compound & symmetry & system & method & calculated lowest direct band-gap energy E_dir [eV] & experiment \\
\hline
AuBiBr4 (gold bismuth bromide) & #65 & - & r2SCAN+D3(BJ) & 0.828 & - \\
NaLiBi2O6 (sodium lithium bismuth oxide) & #146 & at the lattice parameters of NaLiNb2O6 & WC & 1.308 & - \\
Tl2RbBiI6 (thallium rubidium bismuth iodide) & #225 & at the lattice parameters of Cs2RbBiI6 & PBE0 & 4.104 & - \\
ordered InSe0.75S0.25 & #156 & (0001) in-plane biaxial strain of -2.4% & PBE0@PBE & 2.148 & - \\
Ge2ZrSnO6 & R3m & +2% biaxial strain in the (10-10) plane, other dimensions held & LAK & 2.806 & - \\
BN & P-6m2 & +3% uniaxial strain along [11-20], other dimensions held & HSE06@PBE & 5.694 & BN (hexagonal (h-BN), P63/mmc): smallest direct gap 6.4 eV (film, 300 K, photocurrent spectroscopy) \\
GaAl2N3 (gallium aluminum nitride) & #36 & at the lattice parameters of InAl2N3 & B3LYP & 4.197 & GaAl2N3 (alloy, P63mc): band gap 4.87 eV (film, optical transmittance and reflectance) \\
Ga5AlAs6 (gallium aluminum arsenide) & #156 & - & HSE06@PBE & 1.357 & - \\